{"compound": "cubic ZrAl₃ (zirconium trialuminide)", "space_group": "Pm-3m", "system": "at the lattice parameters of ZrIr₃", "method": "DFT-PBEsol", "elastic constant C44 [GPa]": 116.2, "Drude plasma energy (mean over directions) [eV]": 7.010, "resistivity times mean free path, ρλ (mean over directions) [10⁻¹⁶ Ω m²]": 9.062, "Poisson's ratio (Hill average)": 0.243, "longitudinal speed of sound in a polycrystal [km/s]": 7.939, "transverse speed of sound in a polycrystal [km/s]": 4.627, "experiment": "unstrained ZrAl3 (I4/mmm): Poisson's ratio 0.19 (single crystal)"}
{"compound": "cubic Pd₃Lu", "space_group": "Pm-3m", "method": "rev-vdW-DF2", "elastic constant C44 [GPa]": 84.78, "Poisson's ratio (Hill average)": 0.310, "longitudinal speed of sound in a polycrystal [km/s]": 4.414, "transverse speed of sound in a polycrystal [km/s]": 2.318, "elastic Debye temperature [K]": 302.2}